{"compound": "ordered ZnS0.5Se0.5", "space_group": "#122", "method": "r2SCAN+D3(BJ)-ATM", "mean electronic relative permittivity": 5.914, "long-wavelength refractive index (mean over directions)": 2.432, "birefringence (extraordinary less ordinary index)": 0.003}
{"compound": "Ag4Zn2Ge", "space_group": "Cmmm", "method": "GGA-PBEsol", "lowest optical phonon at the zone centre (negative if imaginary) [cm⁻¹]": 52.56}
{"compound": "ZrRu2In", "space_group": "#225", "method": "TM", "energy of formation [eV per atom]": -0.4}
{"compound": "Ta2CrFe", "space_group": "Fm-3m", "system": "+3% biaxial strain in the (001) plane", "method": "r2SCAN+rVV10", "volume [Å³ per atom]": 15}
{"compound": "Ta2NbVS8", "space_group": "#25", "method": "r2SCAN+rVV10", "volume [Å³ per atom]": 19}
{"compound": "cesium lead tribromide (CsPbBr3)", "space_group": "#167", "system": "+1.5% biaxial strain in the (0001) plane", "method": "DFT-LDA", "volume [Å³ per atom]": 37, "experiment": "unstrained CsPbBr3 (Pnma): volume 39.66 Å³/atom (293 K, diffraction)"}
{"compound": "ZrSe", "space_group": "Cmcm", "method": "HSE12", "density of states within about 0.4 eV of the Fermi level [states/eV per atom]": 0.277}
{"compound": "WP2", "space_group": "C2/m", "system": "-1.5% biaxial strain in the (100) plane", "method": "rMS-RPBEl", "density of states within about 0.2 eV of the Fermi level [states/eV per atom]": 0.271, "energy relative to the unstrained cell [meV/atom]": 8.777, "mean in-plane stress, positive in tension [GPa]": -6.403}
{"compound": "ordered In0.2Al0.8N", "space_group": "#166", "method": "PET-OMat-S+D3(BJ) (machine-learned potential)", "energy of formation [eV per atom]": -1.0}
{"compound": "Sr2NiZnN", "space_group": "#123", "method": "HSE", "density of states within about 0.4 eV of the Fermi level [states/eV per atom]": 0.582}
{"compound": "ScCu4Al", "space_group": "#216", "method": "PET-OMat-S (machine-learned potential)", "energy of formation [eV per atom]": -0.3}
{"compound": "LaYBi2O4Se2", "space_group": "#38", "method": "GGA-PBEsol", "energy of formation [eV per atom]": -2.1}
{"compound": "HfSnO4", "space_group": "#31", "method": "r²SCAN", "volume [Å³ per atom]": 10}
{"compound": "copper(II) stannate (CuSnO3)", "space_group": "#51", "method": "r2SCAN+D3(BJ)", "remark": "doubtful: two programs disagree under rVV10", "lattice constant c [Å]": 4.961}
{"compound": "SrCo2In2", "space_group": "#139", "method": "HSE", "remark": "doubtful: the cell is unstable against strain in DFT", "elastic constant C44 [GPa]": 13.84, "Poisson's ratio (Hill average)": 0.314, "longitudinal speed of sound in a polycrystal [km/s]": 3.893, "transverse speed of sound in a polycrystal [km/s]": 2.026, "elastic Debye temperature [K]": 243.5}
{"compound": "magnesium cyanamide (MgCN2)", "space_group": "#166", "system": "at 16 GPa", "method": "DFT-LDA", "mean electron mass [electron masses]": 0.91}
{"compound": "ordered SnS0.75Se0.75Te0.5", "space_group": "#156", "method": "r2SCAN+rVV10", "volume [Å³ per atom]": 26}
{"compound": "CdSb2", "space_group": "#164", "method": "PBEsol+D3", "lowest optical phonon at the zone centre (negative if imaginary) [cm⁻¹]": 95.21}
{"compound": "SrBi2O6", "space_group": "#162", "system": "at 9 GPa", "method": "r²SCAN", "calculated band gap [eV]": 1.9, "experiment": "SrBi2O6 (P-31m) at ambient pressure: optical gap 2.0 eV (diffuse reflectance)"}
{"compound": "BaAuZnIn", "space_group": "R3m", "method": "r²SCAN", "density [g/cm³]": 7.673, "mean distance to the nearest neighbour [Å]": 2.950, "lattice constant a [Å]": 4.600, "lattice constant c [Å]": 18.23, "mean distance from the Au site to its 6 nearest neighbours [Å]": 2.775}
{"compound": "rutile germania", "system": "+2% biaxial strain in the (110) plane", "method": "HSE", "calculated band gap [eV]": 3.1, "experiment": "unstrained GeO2 (rutile, P42/mnm): band gap 4.68 eV (10 K, optical absorption)"}
{"compound": "Ag3TiRh4", "space_group": "#123", "method": "GGA-PBEsol", "density of states within about 0.2 eV of the Fermi level [states/eV per atom]": 1.307, "shear modulus (Hill average) [GPa]": 66.90, "Young's modulus (Hill average) [GPa]": 179.8, "elastic constant C11 [GPa]": 249.8, "elastic constant C12 [GPa]": 167.3, "elastic constant C13 [GPa]": 163.8}
{"compound": "LaCaCu2Ga2", "space_group": "#164", "method": "HSE", "calculated band gap [eV]": 0.0}
{"compound": "LiVCoAl", "space_group": "#216", "system": "+2.4% biaxial strain in the (001) plane", "method": "HSE", "lowest optical phonon at the zone centre (negative if imaginary) [cm⁻¹]": 202.0}